* cubic dititanium carbide (Ti₂C) [Fd-3m], neutral C vacancy, 24-atom supercell, C-rich conditions: PW91 (remark: doubtful: it includes the strain energy of another functional's geometry) defect formation enthalpy ΔHf 2.9 eV
* orthorhombic Ge₂SiN₄ [Imma], neutral Ge vacancy (4-fold site), supercell of 28 atoms: PBE+D3 calculated widest gap in the density of states around EF 1.831 eV, calculated electronic gap between occupied and empty levels 0.000 eV
* silver chloride (AgCl), (001) film, approx. thickness 11 Å, Cu instead of the outermost Ag: hybrid DFT (HSE06) ionization potential 6.5 eV
* cubic Ga₄SbAs₃ [P-43m]: DFT (PBE) heat of formation -0.3 eV/atom
* Pd [Fm-3m]: MACE-MPA-0 (machine-learned potential) B0 141 GPa; vs observed: bulk modulus = 180.8 GPa (300 K)
* hexagonal zinc telluride (ZnTe) [P6₄22]: bond-order (force field) (remark: doubtful: it relaxed to a cell whose proportions differ from the given one's by over 8%) atomic volume 25 Å3/atom; vs observed: ZnTe (F-43m): volume = 28.22 Å³/atom (diffraction)
* hexagonal LaCo₄Zn [P-6m2]: DFT (PBEsol) (remark: doubtful) near-Fermi-level density of states (DOS, window half-width ≈ 0.4 eV) 1.132 states/eV per atom
* gallium germanium telluride (GaGeTe), neutral Te vacancy in a sheet, supercell of 24 atoms: DFT (PBE) (remark: doubtful) electron affinity (EA) 4.4 eV